Task: estimate the DFT-PBEsol result for Ta3GaB3 [Imm2, orthorhombic].
Answer: ΔE_f -0.5 eV atom⁻¹

Q: What does PBEsol+D3(BJ)-ATM give for RbK2P [Fm-3m]?
A: The volume per atom is 29 A^3/atom.

Q: What does MACE-MPA-0 (machine-learned potential) give for ordered Ga0.2Al0.8Sb [I-4m2, tetragonal]?
A: The softest optical mode frequency at q = 0 (negative if unstable) is 48.42 cm-1.

Q: What does DFT (r2SCAN) give for SrGaPO [P3m1, trigonal]?
A: The crystal density is 4.313 g/cm3, the mean nearest-neighbour distance is 2.144 Å, the length of lattice vector a is 3.902 Å and the c is 5.966 Å.

Task: estimate the r2SCAN+rVV10 result for Ag2CoSnS4 [I-42m, tetragonal] (under biaxial strain of +1.6% in the (100) plane).
Answer: net spin moment 0.0 μB per atom

Task: estimate the DFT-PBEsol result for ordered CsCl0.25Br0.75 [Pm-3m, cubic].
Answer: softest optical mode frequency at q = 0 (negative if unstable) 24.80 cm-1, average high-frequency dielectric constant 2.613, direction-averaged n(0) 1.617 and birefringence n_∥ − n_⊥ relative to the optic axis 0.000

Task: estimate the hybrid DFT (HSE06) result for C49-TiSi2 (under biaxial strain of -2% in the (100) plane).
Answer: computed E_g 0.0 eV
In the lab, unstrained TiSi2 (C49, Cmcm) shows a band gap of 0 eV (metallic, no gap).

Task: estimate the DFT (r2SCAN) result for rhombohedral BiAlO3 [R3c] (+2.4% biaxial strain in the (11-20) plane) (remark: doubtful: two programs disagree under PBEsol).
Answer: ε(0) 36
In experiments on unstrained BiAlO3 (rhombohedral, R3c), the static permittivity is 94.2 (ceramic, 298 K).

Task: estimate the DFT-PBEsol result for Ir2RhCo2 [Cmcm].
Answer: ΔE_mix vs. I4/mmm Rh3Co2 and I4/mmm Ir3Co2 -8.821 meV/atom, Hill-averaged Poisson ratio 0.249, v_L (polycrystal) 5.830 km s⁻¹, polycrystalline shear wave velocity 3.372 km s⁻¹ and Debye temperature Θ_D from the average sound velocity 480.8 K

Q: What does DFT (r2SCAN) give for In [I4/mmm, tetragonal]?
A: The density of electronic states g(E) within roughly 0.2 eV on either side of the Fermi level is 0.396 states/eV per atom, the average band velocity magnitude at E_F is 16.76 10⁵ m/s, the Drude plasma energy ħω_p averaged over directions is 10.64 eV, the Drude plasma frequency for light polarized in the basal plane is 10.57 eV, the bare c-axis plasma frequency ω_p,c is 10.78 eV and the ⟨ρλ⟩ (orientational average) is 7.396 10⁻¹⁶ Ω m².
In the lab, In (I4/mmm) shows a plasma energy of 10.9 eV (unrestricted Drude plus two-Lorentz fit).

Q: What does DFT-PBEsol give for Sc5Nb2O12 [C2/m] (-1.5% biaxial strain in the (100) plane, other dimensions held)?
A: The softest optical mode frequency at q = 0 (negative if unstable) is 87.60 cm-1.

Task: estimate the DFT (LDA) result for ordered In0.4Al0.6Sb [I-4m2, tetragonal] (remark: without LO-TO splitting).
Answer: highest-frequency Γ mode without LO–TO splitting 325 cm-1

Task: estimate the r2SCAN+rVV10 result for Sc4HfCd [P4/mmm].
Answer: density of electronic states g(E) within roughly 0.2 eV on either side of the Fermi level 1.377 states/eV per atom

Task: estimate the DFT (r2SCAN) result for chalcopyrite CuGaSe2 [I-42d].
Answer: ΔE_f -0.6 eV atom⁻¹
As measured, CuGaSe2 (I-42d) has a formation enthalpy of -316.6 kJ/mol.

Task: estimate the r2SCAN+rVV10 result for V2PtS4Se2 [P3m1, trigonal].
Answer: net spin moment 0.2 μB per atom

Task: estimate the r2SCAN+rVV10 result for LiLuPtSn [F-43m, cubic].
Answer: volume per atom 18 A^3/atom

Q: What does optB86b-vdW give for ZrTaMn2 [Cmmm, orthorhombic]?
A: The net spin moment is 0.1 μB per atom.

Q: What does hybrid DFT (HSE06) give for In3AlAs2SbP [Cm, monoclinic]?
A: The mean interatomic distance between antimony and its 4 nearest neighbouring atoms is 2.725 Å and the mean interatomic distance between phosphorus and its 4 nearest neighbouring atoms is 2.551 Å.

Task: estimate the DFT (r2SCAN) result for Ti3C2N [P-3m1, trigonal].
Answer: length of lattice vector a 3.036 Å, c 7.450 Å, crystal density 5.072 g/cm3, mean nearest-neighbour distance 2.133 Å, minimum distance from N to its nearest neighbors 2.162 Å and distance from nitrogen to the furthest atom in its first coordination sphere 2.162 Å

Task: estimate the DFT (r2SCAN) result for wurtzite InSb (remark: doubtful: the gap is so narrow that the bands may be crossed or inverted).
Answer: computed E_g (direct) 0.058 eV
In experiments on InSb (ZnS type, F-43m), the band gap is 0.17 eV (298 K).

Q: What does DFT (r2SCAN) give for MgCdZn4O6 [Pmm2]?
A: The volume per atom is 12 A^3/atom.

Q: What does GFN1-xTB (tight binding) give for ordered Ga0.2Al0.8P [I-4, tetragonal]?
A: The C44 is 46.10 GPa, the Hill-averaged Poisson ratio is 0.262, the hardness (Vickers, empirical estimate) is 5.468 GPa, the v_L (polycrystal) is 6.631 km s⁻¹, the polycrystalline shear wave velocity is 3.765 km s⁻¹ and the Debye temperature Θ_D from the average sound velocity is 447.4 K.

Q: What does DFT-PBEsol give for Sr2LaNbO6 [Fm-3m, cubic]?
A: The computed E_g is 3.1 eV.

Task: estimate the DFT (r2SCAN) result for Ga2Te3 [Cc, monoclinic].
Answer: ΔE_f -0.4 eV atom⁻¹
As measured, Ga2Te3 (α, F-43m) has a formation enthalpy of -239 kJ/mol.

Q: What does SCAN0 give for Ba3PCl3 [Pm-3m] (on the lattice of Sr3PCl3)?
A: The computed E_g is 1.9 eV.

Task: estimate the DFT-PBEsol result for Ca2HfZrSb2P2 [P2/m, monoclinic].
Answer: v_L (polycrystal) 4.667 km s⁻¹, polycrystalline shear wave velocity 2.677 km s⁻¹ and Debye temperature Θ_D from the average sound velocity 307.7 K

Q: What does PET-MAD-S 1.6 (machine-learned potential) give for Li3Sc3Ag3Al2Ga [Imm2] (remark: without LO-TO splitting)?
A: The highest-frequency Γ mode without LO–TO splitting is 388 cm-1.

Q: What does SCAN+rVV10 give for YCrO3 [R-3c, rhombohedral] (remark: not the ground state)?
A: The largest single-site spin moment (m_max) is 2.774 μ_B.
Experiment gives YCrO3 (orthorhombic perovskite, Pnma) an ordered moment of 3 μB (for Cr, neutron diffraction).

Q: What does vdW-DF2 give for Cd3PbSeTe3 [R3m, rhombohedral]?
A: The average electron effective mass is 0.18 m0.

Task: estimate the MS-B86bl result for Au3Ga2 [P-3m1, trigonal].
Answer: ΔE_f -0.2 eV atom⁻¹

Task: estimate the hybrid DFT (HSE06) result for Al3BP3Sb [Pmm2].
Answer: volume per atom 20 A^3/atom

Q: What does rigid-ion Morse (force field) give for rutile GeO2 [P4_2/mnm, tetragonal] (ε_[110] = -1%, uniaxial)?
A: The volume per atom is 9 A^3/atom.
Measurements on unstrained GeO2 (P42/mnm) find a volume of 9.22 Å³/atom (diffraction).